DFT (PBE) run on Cu₂O₃Sr in Cmmm finished: a-axis lattice constant = 3.982 Å, b lattice parameter = 11.60 Å, ρ = 5.275 g/cm3, nearest-neighbor distance averaged over all atoms = 2.038 Å, shortest interatomic contact = 1.912 Å [measured: a = 3.931, b = 11.563, c = 3.493 Å (powder, diffraction, on the paper's own axes)]
MS2 run on alpha-N₄Si₃ in P31c (remark: doubtful: it includes the strain energy of another functional's geometry) finished: E_form = -1.18 eV/atom [measured: formation enthalpy = -828.7 kJ/mol (powder, 298.15 K, fluorine combustion calorimetry)]
DFT (PBEsol) run on CdMg₃O₈SiSn in R3m finished: alloy formation enthalpy from the F4̄3m parent compounds Mg₄SnSiO₈ and Cd₄SnSiO₈ = 29.19 meV per atom
DFT (PBEsol) run on WC-type NbN in P-6m2, (11-20) surface, 7.3 Å film finished: E_vac − E_F = 4.14 eV [measured: NbN (phase not stated): work function = 3.92 eV]
TPSS run on BiO₄Re in Cmcm, neutral oxygen vacancy (V_O) (site 1 of 3), 24-site supercell (remark: doubtful) finished: DOS within ~0.4 eV of E_F = 0.264 states/eV per atom
rev-vdW-DF2 run on Ge₂S₅SbSc in P3m1, freestanding sheet, 2L (remark: doubtful) finished: ionisation energy = 6.69 eV
DFT (PBEsol) run on Al₂Cu₃, (001)-oriented film, approximately 8 Å thick, {210} in cubic notation, with zinc replacing the outermost aluminum finished: nearest-neighbor distance averaged over all atoms = 2.453 Å, height difference Δz between the highest and lowest atoms = 7.065 Å, substituent–host nearest-neighbor distance in the film = 2.472 Å
PBE+D3 run on γ-InSe in R3m, sheet, 3 layers finished: ionisation energy = 5.47 eV
DFT (r2SCAN) run on Ni₂ScSi₂ in I4/mmm, neutral silicon-on-nickel antisite (Si_Ni), 25-site supercell finished: DOS within ~0.4 eV of E_F = 0.491 states/eV per atom
DFT (PBEsol) run on Ni₂S₂Tl in I4/mmm, tin substitutional on nickel (Sn_Ni), 1 of 10 replaced finished: a-axis lattice constant = 3.713 Å, lattice constant c = 13.04 Å, doped-site bond distance d_avg, averaged over the 4 nearest neighbours = 2.600 Å, ΔV/V (per-atom volumes) = 3.805 %
r2SCAN+rVV10 run on Sb2SeSTe in P2/m finished: Γ-point frequency of the computational cell's topmost phonon branch = 239.7 cm-1, alloy formation enthalpy from the R3̄m parent compounds Sb₂Se₂Te and Sb₂S₂Te = 0.281 meV per atom
DFT (PBEsol) run on Sr, (101̄0)-oriented film, ca. 7 Å thick, outermost strontium exchanged for barium finished: E_vac − E_F = 2.42 eV
MACE-MPA-0 (machine-learned potential) run on AlIn₄P₄Sb in I4̄ (remark: without LO-TO splitting) finished: highest Γ-point phonon frequency = 380 cm-1
DFT (PBE) run on ordered Ge₀.₅Si₀.₅O₂ in Cmmm, (010) facet, film 12.3 angstroms in thickness finished: conduction band minimum below the vacuum level = 5.83 eV
HSE06@PBE run on InP, (110) facet, film 8.4 angstroms in thickness finished: calculated electronic band gap = 1.84 eV [measured: bulk InP (cubic (-43m), F-43m): band gap = 1.35 eV]
DFT (PBEsol) run on HfO₄W in P2₁ finished: shortest interatomic contact = 2.003 Å